crystal, space group, case, experiment, method, remark, net magnetization [μ_B/atom]
bcc Fe, -, -, "saturation moment per atom 2.216 μB (α, bcc)", LAK, -, 2.62
BiFe2AlO6, R3, -, -, AM05, -, 0.00
PdFe3, "C2/m, No. 12", -, -, GGA-PBE, not the ground state, 0.00
Cu5Co3, "P-6m2, No. 187", P = 4 GPa, -, GGA-PBE, -, 0.61
Cr4OS3I4, "Pmm2, No. 25", -, -, r²SCAN, -, 1.00
CoCrNiO4, "Imma, No. 74", -, -, r²SCAN, -, 0.14
sarcopside-type Ni3P2O8, P21/c, at 6 GPa, -, HSE, -, 0.46
PbVO3, "P4mm, No. 99", ε_biax = +0.75% in the (001) plane, -, GGA-PBE, -, 0.00
MnZnS2, "Cm, No. 8", ε_biax = +0.75% in the (010) plane, -, GGA-PBEsol, -, 0.00
LiFeO2, "R-3m, No. 166", -, -, HSE03, -, 0.25
Li2MgMn3O8, "R-3m, No. 166", -, "Li2MgMn3O8 (P4332): net moment 0.643 μB/atom (roughly, at 1.8 K, by magnetisation measurements, on a polycrystal)", LDA+U, -, 0.64
Cr2PtSe2Te4, "P3m1, No. 156", ε_biax = +3% in the (0001) plane, -, optB88-vdW, -, 0.59
TbZn2Ga, Fm-3m, -, -, GGA-PBEsol, -, 1.42
MgCoO2, R-3m, -, -, r²SCAN, -, 0.75
CaNi4S8, "R-3m, No. 166", -, -, GGA-PBE, not the ground state, 0.13
InRuF4, P-43m, -, -, LDA+U, -, 0.58
V2FeO6, -, 2D sheet, -, GGA-PBE, -, 0.50
NbWV2O8, "Imm2, No. 44", -, -, GGA-PBEsol, -, 0.35
Ni, -, -, saturation moment per atom 0.6 μB (fcc), LDA, -, 0.61
MnNiAl, "P6_3/mmc, No. 194", -1% uniaxial deformation along [1-100], -, GGA-PBE, -, 1.07
MnFe2PtNi8, "P4mm, No. 99", -, -, GGA-PBE, -, 1.20
WReS3Se, "P3m1, No. 156", -, -, PBE+D3(BJ), -, 0.08
AgCdVF6, P-31c, -, -, r²SCAN, -, 0.22
MnNbBr6, "P-31m, No. 162", -, -, LDA, -, 0.50
RuCo5, "P-3m1, No. 164", "biaxially strained by -3.6% in the (0001) plane, cell otherwise fixed", -, GGA-PBE, -, 1.24
SbFeO3, "R3m, No. 160", -0.75% uniaxial deformation along [0001], -, r²SCAN, -, 0.00
HfCrSb2, P-3m1, -, -, r²SCAN, not the ground state, 0.77
ScCo4Si, "P-6m2, No. 187", -, -, r²SCAN, -, 0.94
cubic Laves phase HfCo2, -, -, -, LDA, -, 0.00
Ir2NbVO8, "Pmmm, No. 47", -, -, GGA-PBE, -, 0.06
PdNi2, "P6_3/mmc, No. 194", -, -, GGA-PBEsol, -, 0.59
CoPd, P-6m2, -0.75% uniaxial strain along [0001], unstrained CoPd (phase not stated): saturation moment per atom 1.16 μB, GGA-PBEsol, -, 1.12